revPBE predicts that HfSnO4 (space group P4/mmm) has a calculated lowest direct band-gap energy E_dir of 1.095 eV.

DFT-HSE06 predicts that WS3 (space group P4/ncc) has a calculated lowest direct band-gap energy E_dir of 1.364 eV.

HSE06@PBE gives 10H-ZnS (-1.6% isotropic strain within the (0001) plane) a calculated lowest direct band-gap energy E_dir of 3.375 eV. Experiment gives unstrained ZnS (cubic, F-43m) a band gap of 3.8 eV (single crystal).

DFT-r2SCAN gives MgSiO3 (space group R32) a calculated lowest direct band-gap energy E_dir of 5.946 eV. Measurements on MgSiO3 (enstatite, Pbca) find a band gap of 8.8 eV (300 K, normal-incidence specular reflectance).

DFT-PBE predicts that NaSbTe2 (space group P3m1) has a calculated lowest direct band-gap energy E_dir of 0.458 eV. In experiments on NaSbTe2 (alloy, Fm-3m), the band gap is 0.47 eV.

GLLB-SC predicts that CaCd2P2 (space group P-3m1) (+2% isotropic strain within the (0001) plane) has a calculated lowest direct band-gap energy E_dir of 1.526 eV. Experiment gives unstrained CaCd2P2 (P-3m1) a band gap of 1.58 eV (powder, photoluminescence).

DFT-HSE06 predicts that ordered TiSi0.5Ge0.5O4 (space group Immm) (+0.5% isotropic strain within the (001) plane) has a calculated lowest direct band-gap energy E_dir of 2.787 eV.

DFT-PBE gives LaAsIn2O6 (space group P-3m1) a calculated lowest direct band-gap energy E_dir of 2.309 eV.